Simulation summary

According to PBEsol, B2 AuLu (Pm-3m) has a C44 of 48.09 GPa, a Hill-averaged Poisson ratio of 0.326, an isotropic aggregate VP of 3.342 km s⁻¹, a transverse sound velocity vt of the polycrystalline aggregate of 1.697 km s⁻¹ and a ΘD (elastic) of 205.1 K.
According to MACE-MPA-0 (machine-learned potential), ordered AlAs₀.₅Sb₀.₅ (P3m1) has a C44 of 25.85 GPa.
According to PBE+D3(BJ), nevskite (BiSe) has a C44 of 31.65 GPa and a Hill-averaged Poisson ratio of 0.276.
At the MACE-MPA-0 (machine-learned potential) level, TiWRuAl₂ intermetallic (I4mm) shows a C44 of 102.1 GPa, a Hill-averaged Poisson ratio of 0.304, an isotropic aggregate VP of 6.097 km s⁻¹, a transverse sound velocity vt of the polycrystalline aggregate of 3.235 km s⁻¹ and a ΘD (elastic) of 436.8 K.
At the PET-OMat-S (machine-learned potential) level, N₈Si₃Zr₃ (P-6) shows a C44 of 32.53 GPa, a Hill-averaged Poisson ratio of 0.370, an isotropic aggregate VP of 6.604 km s⁻¹, a transverse sound velocity vt of the polycrystalline aggregate of 2.999 km s⁻¹ and a ΘD (elastic) of 419.5 K.
According to PBE+D3(BJ), GeSSe (P6₃mc) has a C44 of 10.88 GPa and a Hill-averaged Poisson ratio of 0.265.
According to PBEsol, Co (Fm-3m) has a C44 of 162.4 GPa, a largest atomic spin magnetic moment of 1.612 Bohr magnetons, a transverse sound velocity vt of the polycrystalline aggregate of 3.473 km s⁻¹ and a ΘD (elastic) of 529.0 K. Experimentally, it has a C44 of 92 GPa (298 K) and a Debye temperature of 410 K (cubic). Experimentally, Co (cubic close-packed (fcc), nanocrystalline, Fm-3m) has an ordered moment of 1.8 μB (film, 21.6 nm, for Co, 300 K, SQUID magnetometry). Experimentally, Co (hcp, P63/mmc) has a transverse speed of sound of 3.037 km/s (polycrystal).
At the PET-MAD-S 1.6 (machine-learned potential) level, SiGe (P-6m2) shows a C44 of 40.85 GPa, a Hill-averaged Poisson ratio of 0.235, an empirical-model Hv of 7.435 GPa, an isotropic aggregate VP of 6.040 km s⁻¹, a transverse sound velocity vt of the polycrystalline aggregate of 3.553 km s⁻¹ and a ΘD (elastic) of 422.0 K.
At the PBEsol level, Al2AsBi (P3m1) (remark: doubtful) shows a C44 of 22.04 GPa, a Hill-averaged Poisson ratio of 0.301, an isotropic aggregate VP of 4.118 km s⁻¹, a transverse sound velocity vt of the polycrystalline aggregate of 2.197 km s⁻¹ and a ΘD (elastic) of 243.1 K.
At the EAM (force field) level, Zr₂Ta intermetallic (P3m1) shows a C44 of 37.04 GPa.
According to MACE-MPA-0 (machine-learned potential), TiTaNb₂Co₈ intermetallic (R3m) has a C44 of 67.26 GPa, a Hill-averaged Poisson ratio of 0.353, an isotropic aggregate VP of 5.736 km s⁻¹, a transverse sound velocity vt of the polycrystalline aggregate of 2.737 km s⁻¹ and a ΘD (elastic) of 392.8 K.
At the PET-OMAD-S (machine-learned potential) level, AlB2-type MgB2 (P6/mmm) shows a C44 of 67.88 GPa.
At the PET-MAD-S 1.6 (machine-learned potential) level, SnGe₁₁ (tin germanide) (P3m1) shows a C44 of 28.69 GPa.
According to PBE+D3(BJ), CdSnPBi (R3m) has a C44 of 3.91 GPa.
According to MACE-MPA-0 (machine-learned potential), NaCu₄Bi₂ intermetallic (R-3m) (remark: doubtful: it relaxed to a cell whose proportions differ from the given one's by over 8%) has a C44 of 5.50 GPa, a Hill-averaged Poisson ratio of 0.408, an isotropic aggregate VP of 2.391 km s⁻¹, a transverse sound velocity vt of the polycrystalline aggregate of 0.943 km s⁻¹ and a ΘD (elastic) of 114.3 K.
According to SevenNet-0 (machine-learned potential), HgScF₄ (mercury scandium fluoride) (R-3m) has a C44 of 13.34 GPa, a Hill-averaged Poisson ratio of 0.425, an isotropic aggregate VP of 3.806 km s⁻¹, a transverse sound velocity vt of the polycrystalline aggregate of 1.373 km s⁻¹ and a ΘD (elastic) of 189.4 K.
According to PET-OMat-S (machine-learned potential), TiCo₂Al₂ intermetallic (I4/mmm) has a C44 of 129.0 GPa, a Hill-averaged Poisson ratio of 0.274, an isotropic aggregate VP of 6.492 km s⁻¹, a transverse sound velocity vt of the polycrystalline aggregate of 3.624 km s⁻¹ and a ΘD (elastic) of 505.5 K.
At the GFN1-xTB (tight binding) level, InGa₃Al₂P₆ (indium gallium aluminum phosphide) (P-4m2) shows a C44 of 46.07 GPa, a Hill-averaged Poisson ratio of 0.289, an empirical-model Hv of 5.311 GPa, an isotropic aggregate VP of 5.854 km s⁻¹, a transverse sound velocity vt of the polycrystalline aggregate of 3.190 km s⁻¹ and a ΘD (elastic) of 374.8 K.
According to PET-OMat-S (machine-learned potential), MgSnBi₂ intermetallic (R3m) has a C44 of 7.55 GPa, a Hill-averaged Poisson ratio of 0.352, an isotropic aggregate VP of 2.482 km s⁻¹, a transverse sound velocity vt of the polycrystalline aggregate of 1.185 km s⁻¹ and a ΘD (elastic) of 122.8 K.
At the PET-OMat-S (machine-learned potential) level, Sc₂TlBi₃ intermetallic (P-6m2) shows a C44 of 6.86 GPa, a Hill-averaged Poisson ratio of 0.435, an isotropic aggregate VP of 2.192 km s⁻¹, a transverse sound velocity vt of the polycrystalline aggregate of 0.742 km s⁻¹ and a ΘD (elastic) of 79.74 K.
According to SevenNet-0 (machine-learned potential), HfNbN₂ (hafnium niobium nitride) (P-6m2) has a C44 of 117.0 GPa, a Hill-averaged Poisson ratio of 0.352, an isotropic aggregate VP of 6.162 km s⁻¹, a transverse sound velocity vt of the polycrystalline aggregate of 2.943 km s⁻¹ and a ΘD (elastic) of 439.8 K.
According to PET-OMat-S (machine-learned potential), CCr₂NTi₄ (P-3m1) has a C44 of 27.82 GPa, a Hill-averaged Poisson ratio of 0.438, an isotropic aggregate VP of 6.344 km s⁻¹, a transverse sound velocity vt of the polycrystalline aggregate of 2.115 km s⁻¹ and a ΘD (elastic) of 306.6 K.
According to PBE, YBi (Fm-3m) (on the lattice of YSb) has a C44 of 19.34 GPa, a Hill-averaged Poisson ratio of 0.288, an isotropic aggregate VP of 3.776 km s⁻¹, a transverse sound velocity vt of the polycrystalline aggregate of 2.062 km s⁻¹ and a ΘD (elastic) of 220.2 K.
At the PET-OMat-S (machine-learned potential) level, Li₇VO₆ (lithium vanadium oxide) (R3) shows a C44 of 72.06 GPa, a Hill-averaged Poisson ratio of 0.248, an isotropic aggregate VP of 8.047 km s⁻¹, a transverse sound velocity vt of the polycrystalline aggregate of 4.657 km s⁻¹ and a ΘD (elastic) of 744.1 K.
According to MACE-MPA-0 (machine-learned potential), BaI₂Li₄Se₂ (P4/mmm) has a C44 of 6.76 GPa, a Hill-averaged Poisson ratio of 0.296, an isotropic aggregate VP of 3.234 km s⁻¹, a transverse sound velocity vt of the polycrystalline aggregate of 1.740 km s⁻¹ and a ΘD (elastic) of 184.4 K.
According to PET-MAD-S 1.6 (machine-learned potential), C₂SiZr (P6₃mc) has a C44 of 39.03 GPa, a Hill-averaged Poisson ratio of 0.309, an isotropic aggregate VP of 7.485 km s⁻¹, a transverse sound velocity vt of the polycrystalline aggregate of 3.936 km s⁻¹ and a ΘD (elastic) of 551.6 K.
According to MACE-MPA-0+D3(BJ) (machine-learned potential), Na₂Se (sodium selenide) (P6₃/mmc) (under 0.5 GPa pressure) has a C44 of 22.73 GPa and a Hill-averaged Poisson ratio of 0.304.
According to PET-MAD-S 1.6 (machine-learned potential), C₃Si₂Ta (P3m1) has a C44 of 88.34 GPa, a Hill-averaged Poisson ratio of 0.253, an isotropic aggregate VP of 7.579 km s⁻¹, a transverse sound velocity vt of the polycrystalline aggregate of 4.360 km s⁻¹ and a ΘD (elastic) of 636.8 K.
At the r2SCAN+rVV10 level, Ga₃NP₂ (P3m1) shows a C44 of 53.66 GPa, a Hill-averaged Poisson ratio of 0.263, an empirical-model Hv of 8.955 GPa, an isotropic aggregate VP of 6.318 km s⁻¹, a transverse sound velocity vt of the polycrystalline aggregate of 3.582 km s⁻¹ and a ΘD (elastic) of 460.5 K.
At the EAM (force field) level, Fe₄CoPtNi₂ intermetallic (P4mm) (remark: doubtful: it relaxed to a cell whose proportions differ from the given one's by over 8%) shows a C44 of 115.2 GPa.
At the PBE level, K₂TlIn intermetallic (F-43m) shows a C44 of 6.03 GPa, a Hill-averaged Poisson ratio of 0.315, an isotropic aggregate VP of 2.122 km s⁻¹, a transverse sound velocity vt of the polycrystalline aggregate of 1.103 km s⁻¹ and a ΘD (elastic) of 112.9 K.
At the MACE-MPA-0 (machine-learned potential) level, ordered Sn₃.₅Ge₁.₅Pb (P3m1) shows a C44 of 8.32 GPa.